Calculated properties

crystal & space group & system & functional & volume [Å³/atom] & expt. \\
\hline
rhombohedral AuAgCl6 & R-3, rhombohedral & -0.5% biaxial strain in the (0001) plane & LDA & 21.1 & - \\
tetragonal tantalum trialuminide & P4/mmm, tetragonal & - & PET-OMat-S (machine-learned potential) & 16.8 & TaAl3 (I4/mmm): volume = 15.75 Å³/atom (293 K, diffraction) \\
triclinic YTiBr2Cl4 & P1, triclinic & - & BEEF-vdW & 31.1 & - \\
orthorhombic ordered LaSb0.2P0.8 & Immm, orthorhombic & - & r²SCAN & 29.4 & - \\
tetragonal ordered Hg0.5Zn0.5S & I-42d, tetragonal & at 4.5 GPa & LDA & 20.2 & - \\
tetragonal SrRu2P2 & I4/mmm, tetragonal & - & GGA-PBEsol & 17.8 & - \\
aluminum nitride & - & -2.4% biaxial strain in the (11-20) plane & MEAM (force field) & 10.3 & unstrained AlN (P63mc): volume = 10.43 Å³/atom (diffraction) \\
tetragonal PtPd2In3 & P4/mmm, tetragonal & - & HSE06 & 17.6 & - \\